Simulation summary

We ran evGW0 from r2SCAN on tetragonal Li2MoS4 [I-42m, No. 121] and found that its lowest direct quasiparticle bandgap at the evGW₀ level is 3.46 eV.
When trigonal Ga2SnTeSe2 [P3m1, No. 156] is calculated with r2SCAN+rVV10, the volume is 28.9 Å³/atom.
When tetragonal Cr5Ga3 [I4/mcm, No. 140] (double counting: fixed, kelvin: 600) is calculated with PBEsol+DMFT at 600 K with a fixed double counting, paramagnetic, the PM-state E_gap (DMFT) is 0.0 eV, the largest PM-state long-lived site magnetic moment along one axis calculated with DMFT is 3.3 μB and the largest instantaneous local magnetic moment along one axis from DMFT is 3.62 μB.
We ran r2SCAN+rVV10 on rhombohedral NaSn3SbTe5 [R3m, No. 160] and found that its volume is 31.8 Å³/atom.
When Cu2ZnGeS4 (phase not stated) is measured, the electronic permittivity is 6.3 (Sellmeier extrapolation to infinite wavelength, spectroscopic ellipsometry). When stannite-type copper zinc germanium sulfide is calculated with r2SCAN, the electronic part of the relative permittivity at the r²SCAN level is 8.12.
When monoclinic Sr2CaReO6 [P21/c, No. 14] is calculated with r2SCAN, the mass density is 6.00 g/cm3, the formation energy with respect to competing phases is -22 meV per atom, the crystal binding energy relative to isolated atoms is 5.78 eV per atom and the DOS(E_F) is 0.12 per eV per atom.
We ran HSE06 on trigonal KAgAu2Se2 [P3121, No. 152] and found that its formation energy from the elements is -0.51 eV per atom.
We ran r2SCAN on rhombohedral Zr2BS [R-3m, No. 166] and found that its computed electronic band gap is 0.00 eV.
We ran r2SCAN+U on monoclinic CrThI4Br2 [C2/c, No. 15] and found that its mass density is 4.74 g/cm3 and its formation energy with respect to competing phases is 28 meV per atom.
We ran PBEsol+DMFT at 600 K with a fixed double counting on tetragonal Ti4FeSi3 [I4/mcm, No. 140] (double counting: fixed, kelvin: 600) and found that its magnetic-ion character at the poorer band edge in DMFT, set to 0 if gapless or if a wide band determines the gap is 0.0 %.
When tetragonal SmZnSn2 [P4/nmm, No. 129] is calculated with PBEsol, the ΔE(f → empty bands) in the Hubbard-I limit is 5.5 eV.
We ran G₀W₀@r2SCAN, before the exciton on rhombohedral LiLa2TaO6 [R-3, No. 148] and found that its one-shot GW bandgap before subtracting the exciton binding energy is 6.79 eV.
As measured, ZrNI (FeOCl type, Pmmn) has a density of 5.31 g/cm³ (X-ray density, X-ray powder diffraction). When rhombohedral zirconium nitride iodide (ZrNI) [R-3m, No. 166] is calculated with r2SCAN+D3, the mass density is 6.10 g/cm3 and the formation energy with respect to competing phases is 16 meV per atom.
When CsMoI4 [C2/m] is calculated with r2SCAN+rVV10, the largest local moment is 2.20 μB, the magnetisation μ_0M is 0.00 T and the energy advantage of parallel spin alignment over the best alternative arrangement is -157 meV per magnetic atom.
We ran HSE06 on hexagonal SrAgSb [P63/mmc, No. 194] and found that its computed electronic band gap is 0.47 eV.
When orthorhombic YFeGe2 [Cmcm, No. 63] (double counting: fixed, kelvin: 600) is calculated with PBEsol+DMFT at 600 K with a fixed double counting, paramagnetic, the PM-state E_gap (DMFT) is 0.0 eV, the DMFT mass renormalization is 2.5, the DMFT Sommerfeld coefficient per mole of formula units is 27.3 mJ/(mol K²), the largest PM-state long-lived site magnetic moment along one axis calculated with DMFT is 1.4 μB and the largest instantaneous local magnetic moment along one axis from DMFT is 2.14 μB.
When monoclinic Rb2Ca2O3(O2)5 [Pm, No. 6] (pH: 7) is calculated with a Pourbaix diagram (r2SCAN, with tabulated energies of ions and oxides), the Gibbs free energy relative to the stable Pourbaix phases at 1.23 V and pH 7 is 0.44 eV per atom, the mole fraction of constituent elements other than O and H leached or evolved as gas at 1.23 V, pH 7 is 100 % and the V(O-containing solid products)/V(parent) at pH 7, E = 1.23 V is 0.0.
We ran r2SCAN+rVV10 on SrPdTeO6 [P312] and found that its magnetization M is 0.00 Bohr magnetons per atom.
We ran PBE on YMn3Co3P4 [P-6m2] and found that its formation energy from the elements is -0.79 eV per atom.
We ran PBE on Sc2Ir6B3 [R-3m] and found that its formation energy from the elements is -0.49 eV per atom.
When tetragonal BeCrO2 [P42/mmc, No. 131] is calculated with r2SCAN+U, the mass density is 4.25 g/cm3.
When rhombohedral SbB3S6 [R3, No. 146] is calculated with r2SCAN, the formation energy from the elements is -0.42 eV per atom.
We ran r2SCAN+rVV10 on rhombohedral Ta2AsTe2 [R-3m, No. 166] and found that its mass density is 9.94 g/cm3, its formation energy with respect to competing phases is 33 meV per atom, its crystal binding energy relative to isolated atoms is 5.44 eV per atom and its DOS(E_F) is 0.50 per eV per atom.
We ran r2SCAN on trigonal Li2LuAsS [P3m1, No. 156] and found that its rigidity modulus is 43.1 GPa and its Young's modulus is 103 GPa.